When AgIn₂ in Fm3̄m, No. 225 is calculated with AM05 (remark: without LO-TO splitting), the highest optical phonon frequency at Γ is 138 cm^-1.
We ran SevenNet-0 (machine-learned potential) on LiAgCl₂ in Pmn2₁, No. 31 (remark: without LO-TO splitting) and found that its highest optical phonon frequency at Γ is 325 cm^-1.
When CrFeCoNi in Pmm2, No. 25 is calculated with MEAM (force field) (remark: without LO-TO splitting), the highest optical phonon frequency at Γ is 264 cm^-1.
We ran r²SCAN on TiSi in Cmmm (remark: without LO-TO splitting) and found that its highest optical phonon frequency at Γ is 368 cm^-1.
In experiments on unstrained TaAs (non-centrosymmetric body-centred tetragonal, I41md), the highest zone-centre phonon is 260.9 cm⁻¹ (single crystal, 300 K, polarized Raman scattering). When TaAs in I4₁md, No. 109 (biaxially strained by +0.8% in the (001) plane) is calculated with GGA-PBEsol (remark: without LO-TO splitting), the highest optical phonon frequency at Γ is 257 cm^-1.
When SrPbF₄ in P4/nmm, No. 129 is calculated with SevenNet-0+D3(BJ) (machine-learned potential) (remark: without LO-TO splitting), the highest optical phonon frequency at Γ is 420 cm^-1.
When Ba₂LaTaO₆ in R3̄, No. 148 (biaxially strained by +1.5% in the (0001) plane) is calculated with PET-OMAD-S (machine-learned potential) (remark: without LO-TO splitting), the highest optical phonon frequency at Γ is 725 cm^-1.
When CsAu₃O₂ in P3̄m1, No. 164 is calculated with PBEsol+U (remark: doubtful: it relaxed to a cell whose proportions differ from the given one's by over 8%; without LO-TO splitting), the highest optical phonon frequency at Γ is 525 cm^-1.
When tetragonal Pt₂Si (biaxially strained by -0.5% in the (001) plane) is calculated with GGA-PBEsol (remark: without LO-TO splitting), the highest optical phonon frequency at Γ is 348 cm^-1.
When InBNSb in P3m1, No. 156 (biaxially strained by +2.4% in the (0001) plane) is calculated with r²SCAN (remark: without LO-TO splitting), the highest optical phonon frequency at Γ is 835 cm^-1.
When AgAl₃ in P4/mmm, No. 123 (in the CuAl₃ lattice) is calculated with GGA-PBE (remark: without LO-TO splitting), the highest optical phonon frequency at Γ is 348 cm^-1.
We ran GGA-PBEsol on Mg₂ZnO₃ in P3̄m1, No. 164 (under uniaxial strain of -3% in the [0001] direction, other dimensions fixed) (remark: without LO-TO splitting) and found that its highest optical phonon frequency at Γ is 633 cm^-1.
When C11b NbSi₂ in I4/mmm, No. 139 is calculated with GGA-PBEsol (remark: without LO-TO splitting), the highest optical phonon frequency at Γ is 331 cm^-1.
When VTaC₂ in P4/mmm, No. 123 is calculated with r²SCAN (remark: without LO-TO splitting), the highest optical phonon frequency at Γ is 684 cm^-1.
Experiment gives SiO2 (P3221) a highest zone-centre phonon of 1157 cm⁻¹ (1.5 K, infrared reflectivity fit). We ran GGA-PBE on quartz (SiO₂) in P3₂21, No. 154 (remark: without LO-TO splitting) and found that its highest optical phonon frequency at Γ is 1137 cm^-1.
When WMoCo₆ in P4/mmm, No. 123 is calculated with EAM (force field) (remark: without LO-TO splitting), the highest optical phonon frequency at Γ is 299 cm^-1.
We ran PET-OMAD-S (machine-learned potential) on TaNbWC₃ in P3m1, No. 156 (remark: without LO-TO splitting) and found that its highest optical phonon frequency at Γ is 690 cm^-1.
When NaZn₂Ge₂ in I4/mmm, No. 139 (-2% [001] uniaxial strain) is calculated with MACE-MPA-0 (machine-learned potential) (remark: without LO-TO splitting), the highest optical phonon frequency at Γ is 233 cm^-1.
When Hf2TiC3 in P-3m1 is calculated with PET-MAD-S 1.6 (machine-learned potential) (remark: without LO-TO splitting), the highest optical phonon frequency at Γ is 680 cm^-1.
When PbHfO₃ in P4mm, No. 99 is calculated with rev-vdW-DF2 (remark: without LO-TO splitting), the highest optical phonon frequency at Γ is 561 cm^-1.
We ran GGA-PBE on Sc₃BSn in Pm3̄m, No. 221 (in the Sc₃BPb lattice) (remark: without LO-TO splitting) and found that its highest optical phonon frequency at Γ is 465 cm^-1.
We ran PET-OMAD-S (machine-learned potential) on Sn₆SeTe₅ in P2/m, No. 10 (remark: without LO-TO splitting) and found that its highest optical phonon frequency at Γ is 133 cm^-1.
When CdCl₂ in R3̄m, No. 166 (+1.5% [11̄00] uniaxial strain) is calculated with PET-OMat-S+D3(BJ) (machine-learned potential) (remark: without LO-TO splitting), the highest optical phonon frequency at Γ is 221 cm^-1.
In the lab, Si0.75Ge0.25 (diamond-type random alloy, Fd-3m) shows a highest zone-centre phonon of 502 cm⁻¹ (film, 300 K, Raman scattering). When GeSi₃ in P3m1, No. 156 is calculated with GFN1-xTB (tight binding) (remark: without LO-TO splitting), the highest optical phonon frequency at Γ is 445 cm^-1.